Simulation summary

Ni5OF8 (P-1) was studied in r2SCANh, where its V/N equals 11.0 Å3/atom.
Si39BC39Sb (P1, triclinic) was studied in r2SCAN meta-GGA, where its V/N equals 10.5 Å3/atom.
RhTe (P21/c, monoclinic) (spin-paired calculation) was studied in r2SCAN+rVV10, where its V/N equals 20.1 Å3/atom. When RhTe (P63/mmc) is measured, the volume is 19.51 Å³/atom (diffraction).
Cs2Sc4S5 (P-1, triclinic) was studied in r2SCAN+rVV10, where its V/N equals 31.6 Å3/atom.
Within r2SCAN meta-GGA, RbMgBO3 (P21/c) is found to have a V/N of 15.0 Å3/atom.
Within r2SCAN meta-GGA, BiIn2O3F3 (P2/c, monoclinic) is found to have a V/N of 13.9 Å3/atom.
Within r2SCAN meta-GGA, KHf2TiN4 (R3m, rhombohedral) is found to have a V/N of 12.6 Å3/atom.
Within r2SCAN meta-GGA, Li6Hg3Al4SiS14 (P3) is found to have a V/N of 21.0 Å3/atom.
KGaGeSe4 (I-4, tetragonal) was studied in r2SCAN+rVV10, where its V/N equals 29.6 Å3/atom.
Within r2SCAN meta-GGA, BaPt4P6 (C2/c, monoclinic) is found to have a V/N of 17.7 Å3/atom.
Within r2SCAN meta-GGA, rhombohedral Al4C3 (R-3m, rhombohedral) is found to have a V/N of 11.4 Å3/atom. Experiment gives Al4C3 (R-3m) a volume of 11.42 Å³/atom (diffraction).
Within r2SCAN meta-GGA, PbHf2O6 (P321, trigonal) is found to have a V/N of 12.8 Å3/atom.
La2PtSb2 (I-42d) was studied in r2SCAN+rVV10, where its V/N equals 29.8 Å3/atom.
Sc3Hf6Ti3AsTe23 (P31m, trigonal) was studied in r2SCAN meta-GGA, where its V/N equals 30.7 Å3/atom.
Ti7Ni3Pt6N3 (Pm-3m, cubic) was studied in DFT (PBEsol), where its V/N equals 12.6 Å3/atom.
Within r2SCAN+rVV10, InNbMoO7 (P21/m, monoclinic) is found to have a V/N of 13.1 Å3/atom.